We ran HSE06 on cubic CsTlPdF6 (space group F-43m, No. 216) and found that its total magnetic moment per atom is 0.00 Bohr magnetons per atom. When Ba2AlSbO6 (space group Fm-3m) is calculated with r²SCANh, the total magnetic moment per atom is 0.00 Bohr magnetons per atom. When TiVCl4 (space group P2/m) is calculated with r²SCAN+U+rVV10, the total magnetic moment per atom is 0.00 Bohr magnetons per atom. We ran r²SCAN+U on monoclinic La3NiO6 (space group P2/m, No. 10) (remark: the magnetic order is undecided) and found that its total magnetic moment per atom is 0.10 Bohr magnetons per atom. We ran r²SCAN+D4 on moncheite (platinum ditelluride) and found that its total magnetic moment per atom is 0.00 Bohr magnetons per atom. We ran r2SCAN on orthorhombic RaNi2P4 (space group Immm, No. 71) and found that its total magnetic moment per atom is 0.00 Bohr magnetons per atom. When orthorhombic KAuTe (space group Cmcm, No. 63) is calculated with HSEsol, the total magnetic moment per atom is 0.00 Bohr magnetons per atom. We ran PBE on tetragonal Pt3Sb (space group I4/mmm, No. 139) and found that its total magnetic moment per atom is 0.00 Bohr magnetons per atom. When cubic BaSi2O4S (space group F-43m, No. 216) is calculated with HSE06, the total magnetic moment per atom is 0.00 Bohr magnetons per atom. When monoclinic CsGaSnTe4 (space group P2, No. 3) is calculated with r²SCAN+rVV10, the total magnetic moment per atom is 0.00 Bohr magnetons per atom. When Rb2MnMoBr6 (space group P2/c) is calculated with r²SCAN+U+rVV10, the total magnetic moment per atom is 0.00 Bohr magnetons per atom. When trigonal Rb3SbS2F4 (space group P3m1, No. 156) is calculated with r²SCAN+rVV10, the total magnetic moment per atom is 0.00 Bohr magnetons per atom. When tetragonal GdPd8Bi (space group P4/m, No. 83) is calculated with r2SCAN (remark: the magnetic order is undecided), the total magnetic moment per atom is 0.71 Bohr magnetons per atom. We ran r2SCAN on Ba2SrTi3O9 (space group P63/mmc) and found that its total magnetic moment per atom is 0.00 Bohr magnetons per atom. We ran r²SCAN+U on monoclinic Cs2Co2O5 (space group C2/c, No. 15) and found that its total magnetic moment per atom is 0.00 Bohr magnetons per atom. When low-temperature tetragonal MgTi2O4 is calculated with r2SCAN, the total magnetic moment per atom is 0.00 Bohr magnetons per atom. We ran r²SCAN+U on rhombohedral NiAl2GeO6 (space group R3, No. 146) (remark: the magnetic order is undecided) and found that its total magnetic moment per atom is 0.20 Bohr magnetons per atom. We ran r²SCAN+rVV10 on triclinic (H3O)Br·H2O (space group P-1, No. 2) and found that its total magnetic moment per atom is 0.00 Bohr magnetons per atom. When tetragonal Sr2NiFeO6 (space group P4/mmm, No. 123) is calculated with r2SCAN, the total magnetic moment per atom is 0.43 Bohr magnetons per atom. As measured, SrFe0.5Ni0.5O3 (alloy, Pm-3m) has a saturation moment per atom of 0.36 μB (5 K, SQUID magnetometry). When Cs2NiBr6 (space group Fm-3m) is calculated with r2SCAN, the total magnetic moment per atom is 0.00 Bohr magnetons per atom. We ran HSE06 on monoclinic NiMnS2 (space group Cm, No. 8) and found that its total magnetic moment per atom is 0.00 Bohr magnetons per atom. When tetragonal TiNiAl (space group P4_122, No. 91) is calculated with r2SCAN, the total magnetic moment per atom is 0.36 Bohr magnetons per atom. We ran r²SCAN+rVV10 on NH4Cl (space group P-43m) and found that its total magnetic moment per atom is 0.00 Bohr magnetons per atom. When rhombohedral Cs3InH6 (space group R-3m, No. 166) is calculated with r2SCAN, the total magnetic moment per atom is 0.00 Bohr magnetons per atom. When orthorhombic BST50 (space group C222_1, No. 20) is calculated with r2SCAN, the total magnetic moment per atom is 0.00 Bohr magnetons per atom. We ran r2SCAN on tetragonal RhRuTcO6 (space group P4_2nm, No. 102) and found that its total magnetic moment per atom is 0.00 Bohr magnetons per atom. We ran r²SCAN+rVV10 on monoclinic Tb2MgS4 (space group C2/m, No. 12) (remark: 4f moments left out) and found that its total magnetic moment per atom is 0.00 Bohr magnetons per atom. We ran r²SCAN+D4 on monoclinic (HClO)(Cl2) (space group P2_1, No. 4) and found that its total magnetic moment per atom is 0.00 Bohr magnetons per atom. We ran r2SCAN on hexagonal Lu6MnSb2 (space group P-62m, No. 189) and found that its total magnetic moment per atom is 0.07 Bohr magnetons per atom. We ran PBE on tetragonal UNi2Si2 (space group I4/mmm, No. 139) and found that its total magnetic moment per atom is 0.00 Bohr magnetons per atom. We ran r²SCAN+U on trigonal NiTiF6 (space group P-31c, No. 163) and found that its total magnetic moment per atom is 0.00 Bohr magnetons per atom. When trigonal YCu3P2 (space group P-3m1, No. 164) is calculated with r2SCAN, the total magnetic moment per atom is 0.00 Bohr magnetons per atom.